crystal & symmetry & case & theory & remark & result & lab value \\
\hline
CuAu-ordered GaAlN₂ & - & - & DFT-PBEsol & - & mean atomic volume 11 Å³ per atom & - \\
cubic SrF2 & Fm-3m & +1.5% biaxial strain in the (110) plane & HSE06@PBE & - & calculated direct band gap 9.050 eV & - \\
ZnS & P63/mmc & - & LDA (VWN) & doubtful: it includes the strain energy of another functional's geometry & relative energy vs. the sphalerite-type polymorph 300.9 meV per atom & - \\
ZnSe (zinc selenide) & - & using the ZnS cell parameters & PBEsol+D3(BJ) & - & calculated direct band gap 1.763 eV & unstrained ZnSe (wurtzite, P63mc): band gap 2.8 eV (0 K, direct) \\
Sc₂AlN₃ & P3̄m1, no. 164 & - & GW (G₀W₀@PBE) & - & calculated direct band gap 2.946 eV & - \\
chalcopyrite copper gallium telluride & I4̄2d, no. 122 & - & PBEsol+D3(BJ) & - & me* 0.05 mₑ & - \\
AlB2-type hafnium diboride & - & - & PET-OMAD-S (machine-learned potential) & - & polycrystalline shear modulus in the Voigt-Reuss-Hill approximation 207.8 GPa; Hill-averaged Young's modulus 477.1 GPa; c11 538.1 GPa; c12 47.73 GPa; c13 127.0 GPa; c33 364.3 GPa & shear modulus 236 GPa (hexagonal, average shear modulus), Young's modulus 500 GPa (298 K) \\
scheelite-type zirconium silicate & - & - & DFT-PBEsol & - & bulk elastic modulus 244 GPa & ZrSiO4 (zircon, I41/amd): bulk modulus 227 GPa (single crystal, 298 K, assumed K' of 6.5; data considered anomalous, high-pressure X-ray diffraction) \\
CrB-type nickel monoboride & - & (100)-plane biaxial strain: -1.2% & CHGNet 0.3.0 (machine-learned potential) & - & mean atomic volume 8 Å³ per atom & unstrained NiB (Cmcm): volume 8.02 Å³/atom (diffraction) \\
InGa₃As₄ & P4̄m2, no. 115 & - & PET-OMAD-S (machine-learned potential) & - & c44 41.74 GPa; Poisson's ratio (Hill) 0.276; HV (empirical estimate) 4.800 GPa; speed of sound (longitudinal, polycrystalline) 4.370 km/s; vt (polycrystal) 2.430 km/s; θD from the mean sound velocity 279.1 K & - \\
TiTaNbC₃ & I4mm, no. 107 & - & MACE-MPA-0 (machine-learned potential) & - & polycrystalline shear modulus in the Voigt-Reuss-Hill approximation 208.3 GPa; Hill-averaged Young's modulus 514.4 GPa; c11 591.5 GPa; c12 235.4 GPa; c13 146.3 GPa; c33 668.2 GPa & - \\
ScAlN₂ & P4̄m2, no. 115 & - & DFT (LDA) & - & calculated bandgap energy 2.0 eV & - \\
CaZn₂Sb₂ & P3̄m1, no. 164 & - & TPSS & - & density of states within about 0.2 eV of the Fermi energy 0.035 states/eV per atom & - \\
GaAlP₂ & P4̄m2, no. 115 & - & optB88-vdW & - & direction-averaged hole mass mh (harmonic mean) 0.281 mₑ & - \\
ScGaN₂ & P3m1, no. 156 & (0001)-plane biaxial strain: -2% & DFT-PBE & - & calculated bandgap energy 2.5 eV & - \\
ZrHf₂C₃ & P3̄m1, no. 164 & - & r2SCAN+rVV10 & - & density of states within about 0.2 eV of the Fermi energy 0.122 states/eV per atom & - \\
CaMg₂As₂ & P3̄m1, no. 164 & under an applied pressure of 2 GPa & HSE06@PBE & - & calculated direct band gap 2.583 eV & - \\
rutile SnO2 & P42/mnm & -1.5% biaxial strain in the (001) plane & GW (G₀W₀@PBE) & - & calculated bandgap energy 2.6 eV & SnO2 (P42/mnm): band gap 3.6 eV (n-type) \\
Li₂CuPb & F4̄3m, no. 216 & - & DFT-PBEsol & - & density of states within about 0.2 eV of the Fermi energy 0.259 states/eV per atom; mean carrier speed at the Fermi energy 10.12 10⁵ m/s; polycrystalline shear modulus in the Voigt-Reuss-Hill approximation 28.37 GPa; Hill-averaged Young's modulus 71.76 GPa; c11 67.90 GPa; c12 42.34 GPa & - \\
Cd2SSe & P3m1 & - & DFT-PBEsol & - & c33 88.30 GPa; c44 13.63 GPa; Poisson's ratio (Hill) 0.371; speed of sound (longitudinal, polycrystalline) 3.841 km/s; vt (polycrystal) 1.739 km/s; θD from the mean sound velocity 195.8 K & - \\
Li₂AuGa & F4̄3m, no. 216 & - & DFT (LDA) & - & calculated bandgap energy 0.0 eV & - \\
Ru₃Ni & P6̄m2, no. 187 & - & DFT-PBEsol & - & c13 171.7 GPa; c33 560.1 GPa; c44 128.7 GPa; Poisson's ratio (Hill) 0.276; speed of sound (longitudinal, polycrystalline) 6.654 km/s; vt (polycrystal) 3.699 km/s & - \\
A15 Ta₃Sn & - & - & DFT-PBE & doubtful: it includes the strain energy of another functional's geometry & formation energy per atom 0.0 eV per atom & - \\
L12 scandium trialuminide & - & - & rev-vdW-DF2 & - & density of states within about 0.2 eV of the Fermi energy 0.311 states/eV per atom & - \\